formula, space group, system, functional, remark, result, measured
scheelite hafnium germanate, -, "W replacing Ge, 1 in every 4 substituted", DFT-HSE06, -, calculated widest gap near the Fermi level 2.734 eV; calculated gap between filled and empty levels 2.338 eV; net spin moment of the cell 2 μB; largest spin moment on one atom 1.002 μB, -
AuCuSeS3, "P2_1/m, #11", "Ga replacing Se, doped with 25% gallium", DFT-HSE06, -, calculated widest gap near the Fermi level 0.891 eV; calculated gap between filled and empty levels 0.000 eV, -
TiVO4, "Pca2_1, #29", -, PBE0, "doubtful: the cells may differ in a second way, such as a distortion that only some of them made, so their differences needn't come from the stated change", calculated widest gap near the Fermi level 3.237 eV; calculated gap between filled and empty levels 3.237 eV, -
Sn2Pt2S5Se3, "Pm, #6", -, evGW0@r2SCAN, -, calculated widest gap near the Fermi level 1.466 eV; calculated gap between filled and empty levels 1.466 eV, -
CuBC4N4, P-43m, "Se substituting for N, 25% Se", DFT-PBEsol, "doubtful: the cells may differ in a second way, such as a distortion that only some of them made, so their differences needn't come from the stated change", calculated widest gap near the Fermi level 1.875 eV; calculated gap between filled and empty levels 0.000 eV, -
tetragonal SrHfO3, I4/mcm, "Cd substituting for Sr, 1 in 8", SG4, -, calculated widest gap near the Fermi level 3.432 eV, "undoped SrHfO3 (cubic perovskite, Pm-3m): band gap = 6.1 eV"
LaAgMo2O8 (silver lanthanum double molybdate), "I-4, #82", "W replacing Mo (site 1 of 2), doped with 10% tungsten", WC, -, calculated widest gap near the Fermi level 2.690 eV; calculated gap between filled and empty levels 2.690 eV, -
Ba4SSe3, "Pmmm, #47", "Te replacing Se (site 1 of 2), doped with 16.7% tellurium", TASK, -, calculated widest gap near the Fermi level 3.297 eV; calculated gap between filled and empty levels 3.297 eV, -
YScGe2O7, "C2, #5", "neutral missing O atom (site 2 of 4), 33-atom simulation cell", DSH, -, calculated widest gap near the Fermi level 5.828 eV; calculated gap between filled and empty levels 5.828 eV, -
Cu2ZnGeTe4, I-4, -, DFT-HSE06, doubtful, calculated widest gap near the Fermi level 0.668 eV; calculated gap between filled and empty levels 0.668 eV, -
FeAl2, Fddd, "neutral Fe vacancy, 48-atom cell", B1WC, -, calculated widest gap near the Fermi level 0.216 eV; calculated gap between filled and empty levels 0.216 eV, -
NaFeSe2O8, C2/m, "H substituting for O (site 3 of 3), 1 in 24", LDA+U, -, calculated widest gap near the Fermi level 1.250 eV; calculated gap between filled and empty levels 0.084 eV, -
Tl2PtCl4Br2, "I4/mmm, #139", "Bi replacing Pt, 1 in every 4 substituted", r2SCAN+rVV10, -, calculated widest gap near the Fermi level 1.357 eV, -
Hf3SnO8, "P2, #3", -, DFT-HSE06, -, calculated widest gap near the Fermi level 5.506 eV; calculated gap between filled and empty levels 5.506 eV, -
YSc4In3N8, Pm, -, DFT-HSE06, -, calculated widest gap near the Fermi level 2.255 eV; calculated gap between filled and empty levels 2.255 eV, -
In3Ga2AlSb6, "P-4m2, #115", -, DFT-r2SCAN, -, calculated widest gap near the Fermi level 0.292 eV; calculated gap between filled and empty levels 0.292 eV, -
TlSbO3, R-3, "Cl substituting for O, 1 in 18", r2SCANh, -, calculated widest gap near the Fermi level 1.599 eV; calculated gap between filled and empty levels 1.477 eV; net spin moment of the cell 1 μB; largest spin moment on one atom 0.161 μB, -
B5N4P, "I-4, #82", -, TASK, -, calculated widest gap near the Fermi level 3.787 eV; calculated gap between filled and empty levels 3.787 eV, -
Sr3YRhO6, R-3c, "Mn substituting for Rh, 1 in 4", DFT-r2SCAN, -, calculated widest gap near the Fermi level 1.220 eV; calculated gap between filled and empty levels 1.220 eV, -
Zr3S4Se2, "P-3m1, #164", "Te replacing Se, 1 in every 14 substituted", r2SCAN+rVV10, -, calculated widest gap near the Fermi level 0.688 eV; calculated gap between filled and empty levels 0.688 eV, -
Na2ZrF6 (sodium hexafluorozirconate(IV)), "P-31m, #162", "neutral O interstitial defect, 27-atom simulation cell", DD-r2SCANH, -, calculated widest gap near the Fermi level 10.85 eV; calculated gap between filled and empty levels 10.85 eV, -
FeCl4 (iron(IV) chloride), "Cmmm, #65", "neutral missing Fe atom, 40-atom simulation cell", HISS, doubtful, calculated widest gap near the Fermi level 0.672 eV; calculated gap between filled and empty levels 0.672 eV; net spin moment of the cell 4 μB; largest spin moment on one atom 3.663 μB, -
Ga4Al3P4As3, "Cm, #8", -, DFT (LDA), -, calculated widest gap near the Fermi level 1.355 eV; calculated gap between filled and empty levels 1.355 eV, -
anti-bixbyite trizinc dinitride, -, -, optB88-vdW+U, -, calculated widest gap near the Fermi level 0.254 eV; calculated gap between filled and empty levels 0.254 eV, "Zn3N2 (cubic, Ia-3): band gap = 1.23 eV (film)"